NaInSe₂ (I4̄2d) was studied in r2SCAN, where its average volume per atom equals 30.4 Å^3/atom. Measurements on NaInSe2 (R-3m) find a volume of 23.79 Å³/atom (diffraction).
CdRu₂Al₃ (P4/mmm) was studied in PET-OMAD-S (machine-learned potential), where its incompressibility equals 143 GPa.
TiO2 (Pna21) (+2% uniaxial strain along [010], other dimensions held) was studied in GFN1-xTB (tight binding), where its calculated electronic band gap equals 3.12 eV. In experiments on unstrained TiO2 (phase not stated), the band gap is 3.03 eV (300 K).
Within HSE06, La₃Te₂S (P3̄m1) (at 6 GPa) is found to have a calculated electronic band gap of 0.00 eV.
Within HISS, MgHg6Te7 (R3m) (-1.6% uniaxial strain along [0001]) is found to have a calculated minimum vertical band gap of 0.517 eV, a strain energy per atom of 1.670 meV per atom and a uniaxial stress (tension positive) of -0.963 GPa.
Within PET-MAD-S 1.6 (machine-learned potential), A15 V₃Ga (+3% biaxial strain in the (001) plane, other dimensions held) is found to have a strain energy per atom of 23.90 meV per atom and an average in-plane stress (σxx + σyy)/2 (tensile > 0) of 9.231 GPa.
Within PBEsol, tetragonal perovskite KNbO₃ (-4.5% uniaxial strain along [001]) is found to have an average volume per atom of 12.4 Å^3/atom. Measurements on unstrained KNbO3 (P4mm) find a volume of 12.98 Å³/atom (diffraction).
Within mBEEF, Ti₃Sn (Pmmn) is found to have an average DOS within approximately ±0.2 eV of the Fermi level of 1.061 states/eV per atom.
chalcopyrite CuAlSe₂ (+2% biaxial strain in the (100) plane) was studied in r2SCAN, where its static dielectric constant κ equals 9.0. Experiment gives unstrained CuAlSe2 (I-42d) a static permittivity of 8.28 (in the basal plane, polarised infrared reflectivity).
CdSc3O (Pm-3m) was studied in MACE-MPA-0 (machine-learned potential), where its lowest q = 0 optical phonon frequency ν_opt (minus sign if imaginary) equals 134.3 cm-1.
InH3 (Immm) was studied in rev-vdW-DF2, where its calculated electronic band gap equals 0.00 eV.
LaPd₄Ag₂ (I4/mmm) was studied in PET-OMAD-S (machine-learned potential) (remark: without LO-TO splitting), where its highest Γ-point phonon frequency equals 229 cm-1.
SrCaAu₂Ga₂ (P3̄m1) (-1.5% uniaxial strain along [1-100]) was studied in HSE06 (remark: without LO-TO splitting), where its highest Γ-point phonon frequency equals 208 cm-1.
HfSn₄Se₉Te (P3m1) (on the lattice of HfPt4Se9Te) was studied in LDA (remark: doubtful: it relaxed to a cell whose proportions differ from the given one's by over 8%), where its calculated electronic band gap equals 0.00 eV.
CsHSe (I4mm) was studied in LDA (remark: doubtful), where its directionally averaged hole effective mass (harmonic mean) equals 1.089 m_e.
La₂Ni₂O₃N (Fmmm) was studied in r2SCAN (remark: doubtful: the cell and its end members may not have kept one structure), where its enthalpy of mixing ΔH_mix from the P4/mmm end members LaNiO₂ and LaNiN₂ equals -42.00 meV per atom.
MgTa₂O₆ (C2/m) was studied in HSE06, where its formation energy equals -2.89 eV per atom.
Ba₂Mn₃As₂O₂ (I4̄m2) was studied in PBEsol, where its average volume per atom equals 18.1 Å^3/atom.
K₂YO₆I (Fm3̄m) was studied in r2SCAN+D3(BJ)-ATM (remark: without LO-TO splitting), where its highest Γ-point phonon frequency equals 805 cm-1.
Ga₄AlBAs₆ (P3m1) (on the lattice of Ga4AlBP6) was studied in r2SCAN0, where its calculated minimum vertical band gap equals 1.755 eV.
Within PBEsol, VTiCN (R3m) (at 7.5 GPa) is found to have an average volume per atom of 8.9 Å^3/atom.
Within PET-OMat-S (machine-learned potential), gamma''-NbNi₃ (I4/mmm) (+2% uniaxial strain along [001]) (remark: without LO-TO splitting) is found to have a highest Γ-point phonon frequency of 234 cm-1.
K2PbSnSb2 (P3m1) was studied in PET-OMat-S (machine-learned potential), where its formation energy equals -0.31 eV per atom.
Within PBEsol+D3(BJ), Ca₃BPO₃ (P6₃/mmc) is found to have an elastic constant C33 of 112.7 GPa, an elastic constant C44 of 39.34 GPa, a Poisson's ratio (Hill) of 0.223, a vL (polycrystal) of 7.222 km s⁻¹, an aggregate shear-wave velocity VS of 4.314 km s⁻¹ and an elastic Debye temperature θD of 568.5 K.